Mn₄ZnS₂Te₃ in R3m | PET-OMat-S (machine-learned potential) | average volume per atom: 27.1 Å3/atom
BiRa₄P₃H₄ in R3m | rMS-RPBEl | average volume per atom: 29.8 Å3/atom
AuCa₂O₂Br in R3̄m | DFT-PBEsol | average volume per atom: 19.5 Å3/atom
Be₂LiKP₂ in C2/m | DFT-r2SCAN | average volume per atom: 17.2 Å3/atom
Ca2Rh3As in R-3m, +0.5% biaxial strain in the (0001) plane | HSE12s | average volume per atom: 17.4 Å3/atom
In3GaP3As in Amm2 | DFT-r2SCAN | average volume per atom: 25.0 Å3/atom
Ge₃Si₃C₂ in Pmm2, at 4.5 GPa | N12 | average volume per atom: 14.9 Å3/atom
AsSeCl in C2/m | r2SCAN+D3(BJ) | average volume per atom: 24.5 Å3/atom
CrAu₂O₂ in P3̄m1 | r2SCAN+rVV10 | average volume per atom: 12.9 Å3/atom
HfNbW2C4 in Pmm2 | rev-vdW-DF2 | average volume per atom: 11.0 Å3/atom
cadmium oxide in P6₃mc | N12-SX | average volume per atom: 16.6 Å3/atom [experiment: CdO (Fm-3m): volume 12.94 Å³/atom (diffraction)]
strontium hafnate in Cmcm, -1.5% biaxial strain in the (001) plane | MACE-MPA-0+D3(BJ) (machine-learned potential) | average volume per atom: 13.2 Å3/atom
ZrTa2 in Fd-3m | DFT (LDA) | average volume per atom: 19.1 Å3/atom
WC-type zirconium monotelluride, -0.75% uniaxial strain along [11-20] | DFT-r2SCAN | average volume per atom: 24.2 Å3/atom [experiment: unstrained ZrTe (P-6m2): volume 23.68 Å³/atom (diffraction)]
chalcopyrite ZnGeSb₂ | PET-OMAD-S (machine-learned potential) | average volume per atom: 28.1 Å3/atom
AgZn2I5 in P1 | r2SCAN+D3(BJ)-ATM | average volume per atom: 36.5 Å3/atom